At the GGA-PBE level, cubic CoSe$_{2}$(001) surface (#205) (11.7 Å thick) (remark: doubtful) shows a nearest-neighbor distance averaged over all atoms of 2.380 Å, a vertical distance between the film's topmost and bottommost nuclei of 10.31 Å and a shortest interatomic distance d$_{min}$ of 2.340 Å.

At the GGA-PBE level, a 2D sheet of ReWS$_{4}$ (#6) (layer count 2) shows a work function of 4.28 eV.

According to r²SCAN, Fe6Co4NiPt (C2/m) has a total magnetic moment per atom of 2.13 Bohr magnetons per atom.

According to r²SCAN, NiCu$_{4}$Al$_{5}$(010) surface (#8) (6.1 Å thick) (remark: doubtful) has a mean density of states in a window of roughly ±0.2 eV centred on E$_{F}$ of 0.479 states/eV per atom.

At the PET-OMat-S (machine-learned potential) level, a neutral aluminum antisite on the niobium site in NbCo$_{2}$Al (#123) (32-atom simulation cell, with respect to the elemental phases) shows an E$_{f}$ of -0.33 eV.

According to r²SCAN, Cd$_{2}$Al$_{3}$GaSe$_{8}$ (#5) has a hole eff. mass (directional harmonic avg.) of 0.474 m_e and a mixing enthalpy with respect to I-4 CdGa$_{2}$Se$_{4}$ and I-4 CdAl$_{2}$Se$_{4}$ of 0.513 meV per atom.

Measurements on MoSSe (P3m1) find a band gap of 1.96 eV (film, 1 layer, 13 K, scanning tunnelling spectroscopy). According to vdW-DF-C09, MoSSe (P3m1) has a computed maximum bandgap in the neighbourhood of the Fermi energy of 0.596 eV and a computed highest occupied to lowest unoccupied eigenvalue gap of 0.596 eV.

According to GGA-PBE, ordered PbS$_{0.6}$Se$_{0.4}$(100) surface (#44) (8.6 Å thick) has a conduction band minimum below the vacuum level of 3.33 eV.

At the GGA-PBE level, rutile IrO$_{2}$(100) surface (6.8 Å thick) shows a mean density of states in a window of roughly ±0.2 eV centred on E$_{F}$ of 0.830 states/eV per atom.

At the r²SCAN level, WTiO4 (Cm) shows an average distance from W to its 6 nearest neighbors of 1.998 Å.

At the GGA-PBEsol level, Al$_{5}$InP$_{3}$As$_{3}$ (#8) (remark: doubtful) shows an effective mass of electrons of 0.32 m_e.

At the GGA-PBEsol level, Sr$_{2}$PH (#156) shows a lattice constant a of 4.400 Å and a unit-cell parameter c of 6.840 Å.